How well do first-principles methods describe hexagonal CdSe?

### C13
| source | value | notes |
|---|---|---|
| PBE0 | 35.4 GPa | calculated |
| MACE-MPA-0+D3(BJ) (machine-learned potential) | 31.31 GPa | calculated |
| AM05 | 34.73 GPa | calculated |
| GGA-PBE | 31.16 GPa | calculated |
| SevenNet-0 (machine-learned potential) | 32.67 GPa | calculated |
| DFT-LDA | 42.65 GPa | calculated |
| r²SCAN | 37.3 GPa | calculated |
| PBEsol+D3 | 44.75 GPa | calculated |
| GGA-PBEsol | 38 GPa | calculated |
| r2SCAN+D4 | 38.8 GPa | calculated |
| optB88-vdW | 34.1 GPa | calculated |
| MACE-MPA-0 (machine-learned potential) | 25.84 GPa | calculated |
| PET-OMat-S (machine-learned potential) | 30.32 GPa | calculated |
| r2SCAN+SOC | 37.16 GPa | calculated |
| measured | 39.26 GPa | wurtzite, single crystal, 298 K, adiabatic |
| measured | 38.9 GPa | - |
| measured | 39.3 GPa | hexagonal, single crystal, constant electric field |

### Electron mass
| source | value | notes |
|---|---|---|
| HSE | 0.111 m_e | calculated |
| r²SCAN | 0.097 m_e | calculated |
| DFT-LDA | 0.043 m_e | calculated |
| PBEsol+D3(BJ) | 0.071 m_e | calculated |
| GGA-PBE | 0.056 m_e | calculated |
| TPSS | 0.076 m_e | calculated |
| PBE+D4 | 0.06 m_e | calculated |
| WC | 0.051 m_e | calculated |
| mBJ | 0.172 m_e | calculated |
| rSCAN | 0.094 m_e | calculated |
| PBE+D3(BJ) | 0.064 m_e | calculated |
| PW91 | 0.052 m_e | calculated |
| GGA-PBEsol | 0.054 m_e | calculated |
| LAK | 0.115 m_e | calculated |
| measured | 0.13 m_e | wurtzite, 300 K |

### Young's modulus
| source | value | notes |
|---|---|---|
| DFT-LDA | 42.83 GPa | calculated |
| r2SCAN+D3 | 39.7 GPa | calculated |
| GGA-PBE | 39.74 GPa | calculated |
| MACE-MPA-0+D3(BJ) (machine-learned potential) | 31.96 GPa | calculated |
| MS2 | 39.7 GPa | calculated |
| HSE06+D3 | 40.9 GPa | calculated |
| PBE0 | 44.2 GPa | calculated |
| GGA-PBEsol | 40.6 GPa | calculated |
| r²SCAN | 40.69 GPa | calculated |
| optB86b-vdW | 36.2 GPa | calculated |
| SCAN | 41.1 GPa | calculated |
| SevenNet-0 (machine-learned potential) | 33.88 GPa | calculated |
| HSE | 43.9 GPa | calculated |
| SevenNet-l3i5 (machine-learned potential) | 36.06 GPa | calculated |
| measured | 50 GPa | - |
| measured | 42 GPa | - |
| measured | 41 GPa | polycrystal, 298 K |
| measured | 42.17 GPa | polycrystal, 295 K, from pulse-echo speeds of sound |

### Mean speed of sound
| source | value | notes |
|---|---|---|
| r2SCAN+rVV10 | 1.79 km/s | calculated |
| measured | 1.831 km/s | polycrystal, 295 K, ultrasonic pulse-echo |

### Hole mobility at 300 K
| source | value | notes |
|---|---|---|
| PBEsol on HSE06 bands with spin–orbit coupling | 38.1 cm²/(V s) | calculated |
| measured | 40 cm²/(V s) | 300 K, Hall mobility, Hall effect |
| measured | 50 cm²/(V s) | 300 K |
| measured | 75 cm²/(V s) | hexagonal (α) |

### Lattice thermal conductivity at 300 K
| source | value | notes |
|---|---|---|
| PET-MAD-S 1.6+D3(BJ) (machine-learned potential) | 6.675 W/(m K) | calculated |
| r2SCAN+rVV10 | 5.3 W/(m K) | calculated |
| PET-OMat-S (machine-learned potential) | 8.493 W/(m K) | calculated |
| PET-OMAD-S (machine-learned potential) | 7.801 W/(m K) | calculated |
| GGA-PBEsol | 7.599 W/(m K) | calculated |
| Boltzmann equation in r2SCAN+rVV10 | 5.28 W/(m K) | calculated |
| r²SCAN | 8.212 W/(m K) | calculated |
| PET-OMAD-S+D3(BJ) (machine-learned potential) | 6.084 W/(m K) | calculated |
| Boltzmann equation in r2SCAN | 6.72 W/(m K) | calculated |
| PET-OMat-S+D3(BJ) (machine-learned potential) | 7.392 W/(m K) | calculated |
| PET-MAD-S 1.6 (machine-learned potential) | 7.361 W/(m K) | calculated |
| measured | 0.09 W/(cm K), or 9 W/(m K) | thermal conductivity, wurtzite, 300 K |

### Electron mobility at 300 K
| source | value | notes |
|---|---|---|
| AMSET without the carriers' screening of phonons (r2SCAN's bands fitted to HSE06's, with spin-orbit coupling) | 418 cm²/(V s) | calculated |
| PBEsol on HSE06 bands with spin–orbit coupling | 706.3 cm²/(V s) | calculated |
| measured | 650 cm²/(V s) | 295 K |
| measured | 660 cm²/(V s) | 300 K |

### Cohesive energy
| source | value | notes |
|---|---|---|
| AFQMC | 2.611 eV/atom | calculated |
| the RPA on formation and cohesion (on r2SCAN's orbitals) | 2.42 eV/atom | calculated |
| AFQMC, on the r2SCAN+rVV10 structure | 2.61 eV/atom | calculated |
| diffusion Monte Carlo, on the r2SCAN+rVV10 structure | 2.55 eV/atom | calculated |
| RPA, on the r2SCAN+rVV10 structure | 2.42 eV/atom | calculated |
| r²SCAN | 2.56 eV/atom | calculated |
| GGA-PBE | 2.31 eV/atom | calculated |
| r2SCAN+rVV10 | 2.74 eV/atom | calculated |
| measured | 484 kJ/mol, or 2.51 eV per atom | heats of formation |
| measured | 108.8 kcal/mol, or 2.359 eV per atom | atomization energy per formula unit |
| measured | 2.46 eV per atom | Born-Haber cycle |

### Shear modulus
| source | value | notes |
|---|---|---|
| PW91 | 14.89 GPa | calculated |
| r²SCAN | 14.87 GPa | calculated |
| r2SCAN+D4 | 14.6 GPa | calculated |
| r2SCAN+SOC | 14.91 GPa | calculated |
| r2SCAN+D3(BJ) | 14.36 GPa | calculated |
| HSE | 16.11 GPa | calculated |
| PBE+rVV10L | 13.57 GPa | calculated |
| PBE+SOC | 14.67 GPa | calculated |
| r2SCAN+rVV10 | 14 GPa | calculated |
| BLYP | 14.49 GPa | calculated |
| PBE0 | 16.3 GPa | calculated |
| GGA-PBE | 14.68 GPa | calculated |
| DFT-LDA | 15.56 GPa | calculated |
| optB88-vdW | 13.2 GPa | calculated |
| measured | 15.3 GPa | - |
| measured | 15 GPa | polycrystal, 298 K |

### Band gap
| source | value | notes |
|---|---|---|
| HLE17, on the r2SCAN+rVV10 structure | 1.56 eV | calculated |
| GW (G₀W₀@LDA) | 1.05 eV | calculated |
| GW (G₀W₀@PBE) | 1.22 eV | calculated |
| GGA-PBEsol | 0.53 eV | calculated |
| PBE0 | 2.05 eV | calculated |
| HSE | 1.57 eV | calculated |
| GGA-PBE | 0.54 eV | calculated |
| r²SCAN | 1.09 eV | calculated |
| r2SCAN+rVV10's gap plus its shift to 300 K, by r2SCAN's harmonic phonons, and in part a learned potential's expansion of a structure that it relaxed and DFT didn't, on the r2SCAN+rVV10 structure | 0.94 eV | calculated |
| mBJ | 1.97 eV | calculated |
| DFT-LDA | 0.42 eV | calculated |
| rVV10 | 0.24 eV | calculated |
| LDA (VWN) | 0.32 eV | calculated |
| GW (G₀W₀@r2SCAN) | 1.82 eV | calculated |
| measured | 1.8 eV | hexagonal |
| measured | 1.7 eV | 300 K |